Simulation summary

Pr2NiTiO6 in Fm-3m, at 12 GPa by r2SCAN => net spin moment 0.60 μ_B/atom
FeS in I-4m2 by HSE06 => net spin moment 0.00 μ_B/atom
InCrV2O8 in C2/m, -3% biaxial strain in the (001) plane by PBE => net spin moment 0.25 μ_B/atom
spinel Mg2VO4, FM by PBE+U => net spin moment 0.14 μ_B/atom
Co2Ir2NiCu3 in P1 by AM05 => net spin moment 0.54 μ_B/atom
Mn2GaAl2Ge in P4mm by PBEsol => net spin moment 0.65 μ_B/atom
MnAu2Al in Fm-3m by PBE => net spin moment 0.97 μ_B/atom; vs experiment: saturation moment per atom = 1.05 μB (L2_1)
VWN2 in R-3m, constrained to the TiWN2 lattice by WC => net spin moment 0.00 μ_B/atom
Y10FeAl3 in P6_3/mmc by PBE => net spin moment 0.00 μ_B/atom
Li4V3Co3O12 in F222 by PBE+U => net spin moment 0.46 μ_B/atom
NdAlGe in I4_1md by PBE => net spin moment 1.16 μ_B/atom; vs experiment: saturation moment per atom = 0.9367 μB (tetragonal LaPtSi type, 1.8 K, high-field magnetisation)
Ti3CrMo2N6 in P-6 by PBEsol => net spin moment 0.04 μ_B/atom